We ran PET-OMat-S (machine-learned potential) on CoIrSi$_{2}$ (space group #4) (remark: without LO-TO splitting) and found that its highest-frequency Γ mode without LO–TO splitting is 414 cm^-1.
Measurements on Cu3Se2 (P-421m) find a volume of 17.54 Å³/atom (diffraction). We ran DFT (PBEsol) on umangite (Cu$_{3}$Se$_{2}$) and found that its volume is 17.0 Å3/atom.
We ran r2SCAN meta-GGA on the (1 1 0) surface of Ti$_{4}$CN$_{3}$ (space group #123) (10.6 Å thick layer) and found that its electronic density of states near the Fermi level (within about 0.2 eV) is 0.422 states/eV per atom.
We ran r2SCAN+D3(BJ) on a two-dimensional crystal of ordered Sb$_{2}$Se$_{0.5}$Te$_{2.5}$ (space group #12) (1L) and found that its CBM depth below vacuum is 4.25 eV.
We ran r2SCAN meta-GGA on a V$_\text{Se}$ (q = 0) center in zinc-blende beryllium selenide (space group #216) (calculated in a cell of 32 atoms) and found that its mean radial shift ⟨Δr⟩ of the defect's first neighbours (negative if inward) is -0.150 angstrom and its largest atomic shift in the host crystal is 0.150 angstrom.
When the (1 1 0) surface of CdAg$_{2}$Li (space group #225) (7.0 Å thick layer) is calculated with DFT (PBE), the E$_{vac}$ − E$_{F}$ is 3.96 eV.
We ran SCAN on the (1 0 0) surface of BAl$_{2}$P$_{2}$As (space group #44) (3.7 Å thick layer) and found that its CBM depth below vacuum is 3.84 eV.
Experimentally, PbTe (Fm-3m) has an ionisation energy of 5 eV (photoemission threshold). We ran WC on the (0 0 1) surface of B1 lead telluride (9.7 Å thick layer) and found that its ionization potential (IP) is 4.52 eV.
When a Ti$_\text{Sc}$ center (site 1 of 2) in ordered Sc$_{0.5}$Al$_{0.5}$N (space group #164) (1 of 12 replaced) is calculated with r2SCAN+rVV10, the substitution energy is 0.21 eV.
We ran PET-OMat-S (machine-learned potential) on a V$_\text{Si}$ (q = 0) center in sillimanite (Al$_{2}$SiO$_{5}$) (space group #62) (supercell size: 32 atoms, reference: pure elements) and found that its ΔE$_{f}$ is 14.60 eV.
We ran AM05 on the (10-10) surface of 2H-Si$_{0.5}$Ge$_{0.5}$ (slab thickness 6.8 Å, H-passivated) and found that its computed lowest direct bandgap is 1.150 eV.
When a two-dimensional crystal of ReMoS$_{2}$Se$_{2}$ (space group #8) (N = 2 layers) is calculated with rev-vdW-DF2 (remark: doubtful), the E$_{vac}$ − E$_{F}$ is 4.75 eV.